Computed values

r²SCAN+rVV10 gives BiSiTe3 (space group R-3) a volume of 33.6 Å³ per atom.
Boltzmann equation in PET-MAD, on a structure that the potential relaxed and DFT didn't predicts that CaTiCl6 (space group P321, no. 150) (temperature: 300) has a mean lattice thermal conductivity at 300 K by the Boltzmann equation in a learned potential of 0.82 W/(m K), a lattice thermal conductivity in its best direction at 300 K by the Boltzmann equation in a learned potential of 0.98 W/(m K), a lattice thermal conductivity in its worst direction at 300 K by the Boltzmann equation in a learned potential of 0.75 W/(m K), a ratio of the best direction's lattice thermal conductivity to the worst's at 300 K by the Boltzmann equation in a learned potential of 1.30, a mean lattice thermal conductivity with one isotope of each element at 300 K by the Boltzmann equation in a learned potential of 0.83 W/(m K) and a mean width of the phonons, as a share of their frequency, at 300 K by the Boltzmann equation in a learned potential of 5.16 %.
r²SCAN+rVV10 predicts that LiIn3Ta2O6 (space group P6_3/mcm, no. 193) has a volume of 15.0 Å³ per atom.
a model fitted to full electron-phonon transport (PBEsol, on bands fitted to HSE06's, with spin-orbit coupling) predicts that ordered BeTe0.8S0.2 (space group I-4, no. 82) (carriers: holes) has a best power factor with holes, as a mean over directions, by a model fitted to full matrix elements of 16 μW/(cm K²).
HSE06 gives Gd3Y5O12 (space group P1, no. 1) a calculated least direct gap of 5.44 eV.
HSE06 predicts that CuAu2TaSe4 (space group P-42m, no. 111) has a calculated band gap of 1.44 eV.
DD-r²SCANH with spin-orbit coupling gives ordered Mg0.5Zn0.5Te0.5Se0.5 (space group R3m, no. 160) an excess of the least direct gap over the band gap by DD-r2SCANH of 0.00 eV.
Boltzmann equation in r²SCAN+rVV10 gives DySi3O (space group R-3m, no. 166) (temperature: 300) a mean lattice thermal conductivity at 300 K by the Boltzmann equation in r2SCAN of 15.95 W/(m K), a lattice thermal conductivity in r2SCAN with dispersion forces at 300 K in the worst direction of 4.53 W/(m K), a ratio of the lattice thermal conductivity in r2SCAN with dispersion forces at 300 K in the best direction to that in the worst of 4.8, a mean width of the phonons, as a share of their frequency, in r2SCAN with dispersion forces at 300 K of 0.8 % and a share of the lattice thermal conductivity that is tunnelling between modes at 300 K by the Boltzmann equation in r2SCAN of 1.37 %.
AMSET without the carriers' screening of phonons (r²SCAN's bands fitted to HSE06's, with spin-orbit coupling) gives AgCu2TaTe4 (space group P-42m, no. 111) (temperature: 600, bands: hse06, carriers: holes, doping: 19) a share of polar phonons in the pure crystal's scattering of holes at 600 K of 87 %, a rate at which polar phonons scatter holes in the pure crystal at 600 K of 17.0 per ps, a conductivity with 10¹⁹ holes per cm³ at 600 K by AMSET of 135 S/cm and a Seebeck coefficient with 10¹⁹ holes per cm³ at 600 K by AMSET of 328 μV/K.
r2SCAN gives Zr4O5N2 (space group Cc, no. 9) a volume of 12.1 Å³ per atom.
r²SCAN+U predicts that Na3AgCu4O8 (space group P2/m, no. 10) has a volume of 11.4 Å³ per atom.
HSE06 with spin-orbit coupling where it matters, over all directions gives Ag3Ge5P6 (space group I-43m, no. 217) (carriers: electrons) a mean electron effective mass of 0.22 electron masses.
r2SCAN predicts that Hg3V2O6 (space group P-1, no. 2) has a density of 7.90 g/cm³, an energy above competing phases of 24 meV/atom and a cohesive energy of 4.21 eV/atom.
HSE06 predicts that ordered K0.5Na0.5NiO2 (space group P1, no. 1) has a volume of 13.8 Å³ per atom.
HSE06 gives InGa7N8 (space group P3m1) a calculated least direct gap of 1.19 eV, a density of 6.21 g/cm³ and an energy above competing phases of 169 meV/atom.
r²SCAN+rVV10 predicts that zinc antimonite (space group P2_1/c, no. 14) has a volume of 15.3 Å³ per atom. As measured, ZnSb2O4 (P42/mbc) has a volume of 15.28 Å³/atom (diffraction).
r2SCAN predicts that Hf7GaO (space group P3m1, no. 156) has a formation energy of -0.69 eV per atom.
r2SCAN gives ordered ZnHf0.5Ti0.5N2 (space group Pm, no. 6) a volume of 11.4 Å³ per atom.
HSE06, of the electrons alone, at long wavelengths predicts that Sc(OCN)(OH)2 (space group Ima2, no. 46) has a birefringence of 0.198 and a refractive index of 1.556.
r²SCAN+rVV10 predicts that AgHg2InS4 (space group I-42m, no. 121) has a net magnetic moment of 0.00 μB per atom.
r2SCAN gives Li2Y6N7 (space group R-3, no. 148) a volume of 13.7 Å³ per atom.
r2SCAN gives Sc2Mg12N3 (space group P3m1) a formation energy of -0.55 eV per atom.
r2SCAN predicts that the strontium oxyorthosilicate(100) surface (space group P4/ncc, no. 130) has an ionization potential of 3.57 eV.
r2SCAN predicts that Gd6WO12 (space group R-3) has a formation energy of -3.52 eV per atom. In the lab, Gd6WO12 (phase not stated) shows a formation enthalpy of -6410.3 kJ/mol (298 K).
r2SCAN predicts that the (110) surface of Ta2N (space group P42/mnm) (remark: perhaps lowered by a distortion) has a surface energy of 2.74 J/m².
r2SCAN predicts that ScHgPb (space group F-43m, no. 216) has a density of 9.41 g/cm³, an energy above competing phases of 217 meV/atom, a cohesive energy of 2.57 eV/atom and a states at Fermi level of 0.75 per eV per atom.
r2SCAN predicts that Ba5SnBr4 (space group I4/m, no. 87) has a spin polarisation of the current, negative for the minority spin of 0.00 %, a lowest plasma frequency of any direction of 2.69 eV, a highest plasma frequency of any direction of 3.20 eV, a resistivity times mean free path of 32.3 10⁻¹⁶ Ω m², a resistivity times mean free path, along the best axis of 26.6 10⁻¹⁶ Ω m² and a resistivity times mean free path, along the worst axis of 36.2 10⁻¹⁶ Ω m².
r2SCAN predicts that HfSnO4 (space group C2/c, no. 15) has an electronic permittivity by r2SCAN of 4.53.
r²SCAN+rVV10 predicts that the ordered CdSnSb0.5P1.5(110) surface (space group C2, no. 5) has a surface energy of 0.79 J/m².
r²SCAN+rVV10 gives In4S3 (space group Pnnm) (temperature: 300) a mean lattice thermal conductivity with one isotope of each element at 300 K by the Boltzmann equation in r2SCAN of 0.85 W/(m K), a share of the heat-carrying phonons' scattering that is by four-phonon collisions at 300 K by the Boltzmann equation in r2SCAN of 16.3 % and a free path beyond which half of the heat is carried at 300 K by the Boltzmann equation in r2SCAN of 17.2 nm.
r2SCAN gives Ta3Ru2 (space group P4/nmm, no. 129) (remark: the magnetic order is undecided) a net magnetic moment of 0.08 μB per atom.
r2SCAN gives the (001) face of N-melilite (Y2Si3O3N4) a surface energy of 1.88 J/m².